M-Nb₂O₅ / HSE06 / computed band-gap energy: 2.86 eV; vs experiment: Nb2O5 (phase not stated): band gap 3.4 eV (n-type)
MgCd₂TeO₆ (space group R3) / G0W0 with spin-orbit coupling / computed band-gap energy: 3.78 eV
TaMoB₂ (space group Amm2) / r²SCANh / computed band-gap energy: 0.00 eV
Y₂Os₂I (space group R-3m) / r²SCAN+rVV10 / computed band-gap energy: 0.00 eV
LiZnPS4 (space group I-4) / HSE06 / computed band-gap energy: 3.70 eV; vs experiment: band gap 3.38 eV (powder, optical gap)
InAl3P4 (space group R3m) / HSE06 / computed band-gap energy: 1.82 eV
zircon-type LuPO4 (space group I41/amd) / HSE06 / computed band-gap energy: 8.09 eV; vs experiment: optical gap 8.6 eV (host exciton creation energy)
BaGaH₅ (space group Pmn2₁) / r²SCAN / computed band-gap energy: 3.59 eV
IrNbO2Cl4 (space group C2/m) / HSE06 / computed band-gap energy: 1.91 eV
Cs3RhClF5 (space group P21/m) / HSE06 / computed band-gap energy: 4.26 eV
CdZnS₂ (space group I-42d) / HSE06 / computed band-gap energy: 2.60 eV
TlGaSn2Se6 (space group P1) / HSE06 / computed band-gap energy: 2.46 eV; vs experiment: TlGaSn2Se6 (trigonal, R3): band gap 1.86 eV
LaAsTe (space group P2₁/m) / r²SCAN+D4 / computed band-gap energy: 0.11 eV
MgZnCl₄ (space group I-4), start: r²SCAN / GW (G0W0 from r²SCAN) / computed band-gap energy: 7.70 eV
PbPdO₂ (space group Imma) / HSE06 / computed band-gap energy: 1.02 eV
Li₅VO₂F₄ (space group P31m) / r²SCAN+U / computed band-gap energy: 1.42 eV